DFT results

At the r2SCAN+rVV10 level, α-GeSe (Pnma) shows a computed least direct gap of 1.03 eV. Experimentally, GeSe (Pnma) has a smallest direct gap of 1.15 eV (single crystal, room-temperature absorption).
According to HSE, Dy$_2$O$_2$(SO$_4$) (C2/c) (remark: 4f levels left out) has a computed least direct gap of 7.20 eV.
At the HSE level, HfSiO$_4$ (I4$_1$/amd) shows a computed least direct gap of 7.68 eV and a computed band gap with spin-orbit coupling of 7.28 eV. In the lab, HfSiO4 (amorphous) shows a band gap of 6.0 eV.
According to HSE, KZnAs (P$\bar{6}$m2) has a computed least direct gap of 1.25 eV.
At the HSE06+D3 level, CdZnTe2 (I-42d) shows a computed least direct gap of 2.00 eV, a computed band gap with spin-orbit coupling of 1.70 eV, a density of 5.93 g/cm³ and an energy above competing phases of 4 meV/atom.
According to HSE, CaMg$_5$Sb$_4$ (P$\bar{3}$m1) has a computed least direct gap of 1.89 eV.
According to HSE, SmGaO$_3$ (Pnma) (remark: 4f levels left out) has a computed least direct gap of 5.82 eV and a computed band gap with spin-orbit coupling of 5.74 eV.
At the HSEsol level, Ti3GeO8 (P2/m) shows a computed least direct gap of 3.25 eV, a computed band gap with spin-orbit coupling of 3.25 eV, a density of 4.84 g/cm³ and an energy above competing phases of 21 meV/atom.
At the HSE level, Mg$_2$HgN$_2$ (I4/mmm) shows a computed least direct gap of 0.45 eV.
According to HSE, Cu$_2$CdSiS$_4$ (I$\bar{4}$2m) has a computed least direct gap of 2.31 eV and a computed band gap with spin-orbit coupling of 2.29 eV. When Cu2CdSiS4 (Pmn21) is measured, the band gap is 2.52 eV (powder, UV/Vis/NIR diffuse reflectance). When Cu2CdSiS4 (orthorhombic, Pmn21) is measured, the band gap is 2.45 eV.
At the HSE level, CdGeTeO$_6$ (P312) shows a computed least direct gap of 4.25 eV.
According to HSE, MgHgTeSe (R3m) has a computed least direct gap of 1.04 eV.
At the HSE level, BeRh$_2$O$_4$ (Pnma) shows a computed least direct gap of 2.94 eV, a computed band gap with spin-orbit coupling of 2.84 eV, a density of 6.94 g/cm³ and an energy above competing phases of -50 meV/atom.
At the HSE level, Ga$_2$AlTe$_3$ (C2/m) shows a computed least direct gap of 2.12 eV, a density of 4.48 g/cm³ and an energy above competing phases of -1 meV/atom.
At the HSE level, Cu2GeTe2S (Cmc21) shows a computed least direct gap of 0.62 eV.
At the HSE level, chalcopyrite CuAlSe$_2$ (I$\bar{4}$2d) shows a computed least direct gap of 2.28 eV. Measurements on it find a band gap of 2.6 eV.